Simulation summary

formula  space group  system  experiment  functional  remark  result
WMoTe4  P-6m2  -0.8% biaxial strain in the (0001) plane  -  rev-vdW-DF2  -  strain normal to the (0001) plane 0.415 %
rutile TiO₂  -  (100)-plane biaxial strain: +1.5%  unstrained TiO2 (P42/mnm): volume 10.41 Å³/atom (diffraction)  DFT-PBE  -  volume 10.8 Å³/atom
monoclinic NbTaAsP  Cm  uniaxially strained by -0.75% along [010]  -  PET-OMAD-S (machine-learned potential)  -  energy relative to the unstrained cell 0.510 meV/atom; uniaxial stress, positive in tension -1.403 GPa
Ag9InSnBi  P3m1  -  -  DFT (LDA)  doubtful: it includes the strain energy of another functional's geometry  energy of formation 0.07 eV/atom
trigonal Ba₂OSe  P3m1  in the unit cell of Ba₂OTe  -  DFT-HSE06  -  calculated band gap 2.53 eV
orthorhombic MnNF  Pmn2₁  uniaxially strained by -2% along [001]  -  DFT-PBEsol  -  calculated band gap 0.00 eV
monoclinic PtHfS₂Se₂  P2/m  -  -  DFT (LDA)  doubtful  mean electron mass 0.44 m_e
GeSi3  Cmcm  +4.5% uniaxial strain along [001]  -  DFT-r2SCAN  -  energy relative to the unstrained cell 20.12 meV/atom; uniaxial stress, positive in tension 6.814 GPa
monoclinic Sn₈S₃Se₃Te₂  Pm  uniaxially strained by -3% along [100]  -  DFT-PBE  doubtful: the k-points may have missed a band edge, or a crossing of bands  calculated band gap 0.41 eV
orthorhombic AlB₅N₄P₂  Amm2  -  -  PBE+D3(BJ)  -  volume 11.8 Å³/atom
nickel chloride (NiCl₂)  -  free-standing 2D crystal  -  DFT-PBEsol  -  lowest optical phonon at the zone centre (negative if imaginary) 173.8 cm⁻¹
tetragonal strontium niobium titanium oxide (Sr₂NbTiO₆)  P4/mmm  (001)-plane biaxial strain: -1.5%  -  SevenNet-l3i5 (machine-learned potential)  -  energy relative to the unstrained cell 6.635 meV/atom; mean in-plane stress, positive in tension -5.625 GPa
orthorhombic HfSi₃C₂Ge₂  Amm2  -  -  PET-OMat-S (machine-learned potential)  -  lowest optical phonon at the zone centre (negative if imaginary) -89.91 cm⁻¹
orthorhombic Pd₂GeSi  Pmn2₁  +1.5% biaxial (001) strain at constant perpendicular cell length  -  DFT-PBE  -  density of states within about 0.2 eV of the Fermi level 0.263 states/eV per atom; energy relative to the unstrained cell 6.110 meV/atom; mean in-plane stress, positive in tension 3.925 GPa
monoclinic ZrGe₂SiO₈  C2  -  -  DFT-PBEsol  -  lattice constant a 7.405 Å; lattice constant b 7.347 Å; lattice constant c 7.464 Å; density 3.211 g/cm³; mean distance to the nearest neighbour 1.714 Å; β of the conventional cell 90.51 °
gamma-Nb₄N₃  -  -  a = 4.386, c = 8.683 Å (γ); NbN0.75 (alloy, γ, I4/mmm): density 8.32 g/cm³ (pycnometric)  DFT-PBEsol  -  lattice constant a 4.352 Å; lattice constant c 8.570 Å; density 8.462 g/cm³; mean distance to the nearest neighbour 2.152 Å
tetragonal indium gallium antimonide (In₂GaSb₃)  I4̄m2  -  -  PET-MAD-S 1.6 (machine-learned potential)  -  shear modulus (Hill average) 24.01 GPa; Young's modulus (Hill average) 60.93 GPa; elastic constant C11 80.06 GPa; elastic constant C12 17.92 GPa; elastic constant C13 33.46 GPa; elastic constant C33 65.26 GPa
monoclinic niobium oxide (Nb₂O₅)  P2₁/m  uniaxially strained by +2.4% along [100]  unstrained Nb2O5 (phase not stated): band gap 3.48 eV  DFT (LDA)  -  calculated band gap 2.59 eV
tetragonal TeMoO₆  P4/mmm  -  -  PET-MAD-S 1.6 (machine-learned potential)  -  shear modulus (Hill average) 127.6 GPa; Young's modulus (Hill average) 315.9 GPa; elastic constant C11 569.0 GPa; elastic constant C12 16.63 GPa; elastic constant C13 19.38 GPa; elastic constant C33 560.2 GPa
ThCr2Si2-type Ir₂YSi₂  -  at a pressure of 3 GPa  -  DFT-r2SCAN  -  lowest optical phonon at the zone centre (negative if imaginary) 111.4 cm⁻¹
hexagonal Mn₃Zn₂SbO₈  P6₃mc  -  -  DFT-r2SCAN  -  largest spin moment on one atom 4.270 μB
orthorhombic tantalum vanadium carbide (Ta₂VC₃)  Immm  +2.4% biaxial (100) strain at constant perpendicular cell length  -  DFT-PBEsol  -  density of states within about 0.2 eV of the Fermi level 0.456 states/eV per atom; energy relative to the unstrained cell 26.74 meV/atom; mean in-plane stress, positive in tension 17.18 GPa
orthorhombic barium titanium tin oxide (Ba₂TiSnO₆)  Pmm2  uniaxially strained by -1.6% along [001]  -  DFT-r2SCAN  -  volume 13.5 Å³/atom
orthorhombic vanadium niobium oxide (VNbO₄)  Cmmm  -  -  DFT-PBEsol  -  energy of formation -2.59 eV/atom